At the r²SCAN level, WRh3 (P6_3/mmc) shows an electronic DOS in a window of about ±0.4 eV centered on the Fermi energy of 0.683 states/eV per atom.

At the LDA level, ordered ZnSe0.5Te0.5 (R3m) shows a V/N of 28.1 A^3/atom.

According to GGA-PBEsol, ordered CsAcSe0.5S1.5 (Pm) has a mean clamped-ion dielectric constant of 4.758 and an orientationally averaged refractive index in the long-wavelength limit of 2.181.

At the LDA level, PtS2 (Fd-3m) shows a V/N of 19.9 A^3/atom. Measurements on PtS2 (P-3m1) find a volume of 18.26 Å³/atom (diffraction).

According to GGA-PBEsol, NaTlSe2S (Cm) has a shear sound speed (polycrystalline) of 1.317 km s⁻¹ and a Debye temperature from elastic constants of 147.4 K.

At the HISS level, BaScSiF (P4/nmm) ((100)-plane biaxial strain: +0.75%) shows a V/N of 25.4 A^3/atom.

According to r²SCAN, In2Al2P3As (R3m) (+1.5% biaxial strain in the (0001) plane) has a lowest zone-centre optic mode frequency (negative when imaginary) of 43.34 1/cm.

At the SCAN+rVV10 level, Hf3Ru2Ir (P4/mmm) shows an electronic DOS in a window of about ±0.2 eV centered on the Fermi energy of 0.469 states/eV per atom.

According to r²SCAN, TaPSe (Immm) (remark: without LO-TO splitting) has a top zone-centre optical mode of 348 1/cm.

At the r²SCAN level, HfTi2Au2NiAl3 (Amm2) shows a formation energy of -0.59 eV/atom.

At the r2SCAN+SOC level, CaNbP2 (R-3m) shows a V/N of 19.4 A^3/atom.

At the PET-OMat-S (machine-learned potential) level, BeLi2SnS4 (I-4) (remark: without LO-TO splitting) shows a top zone-centre optical mode of 502 1/cm.

According to HSE06, Mg2LaHgP3 (P63/mmc) has a computed bandgap energy of 0.49 eV.

According to r²SCAN, Rb2TeS2 (Cmc2_1) ((001)-plane biaxial strain: +1%) has a lattice parameter along the a axis of 7.798 Å, a unit cell dimension b of 10.91 Å, a c-axis lattice parameter of 7.869 Å, a density ρ of 3.599 g/cm^3, a mean NN distance of 2.830 Å and a smallest first-neighbour distance of rubidium of 3.435 Å.

According to HSE06, CaTi2O5 (C2) has a computed bandgap energy of 3.73 eV.

At the optB88-vdW level, Mg3Sc3Au2 (P-62m) shows a formation energy of -0.49 eV/atom.

At the PET-MAD-S 1.6+D3(BJ) (machine-learned potential) level, SnSe2 (I-42d) (remark: doubtful: it relaxed to a cell whose proportions differ from the given one's by over 8%) shows a V/N of 30.0 A^3/atom. In the lab, SnSe2 (P-3m1) shows a volume of 25.64 Å³/atom (diffraction).

At the HSE06 level, KNaCdTe2 (I-4m2) shows a computed Eg^dir of 1.773 eV and a hole conductivity effective mass (directional harmonic mean) of 0.551 m_0.

According to GGA-PBEsol, AgPtNiZn (I-4m2) has a resistivity ρ at 300 K of 5.9 μΩ-cm.

According to optB86b-vdW, Co2PdPt (P4/mmm) has a V/N of 13.1 A^3/atom.

According to PBEsol+SOC, Sr2MoWO6 (P-1) has an electronic DOS in a window of about ±0.2 eV centered on the Fermi energy of 0.378 states/eV per atom.

According to mBEEF, ZrTi2Se6 (P-3m1) (uniaxial ε_[1-100] = -3.6%, ε⊥ = 0) has an electronic DOS in a window of about ±0.2 eV centered on the Fermi energy of 0.169 states/eV per atom.

At the GGA-PBEsol level, CsIn4I5 (I4/m) shows a formation energy of -0.76 eV/atom.

According to LDA, TiBiSe2 (P-6m2) has a Fermi velocity averaged over the Fermi surface of 3.931 10⁵ m/s and a maximum site-projected spin moment of 0.000 μB.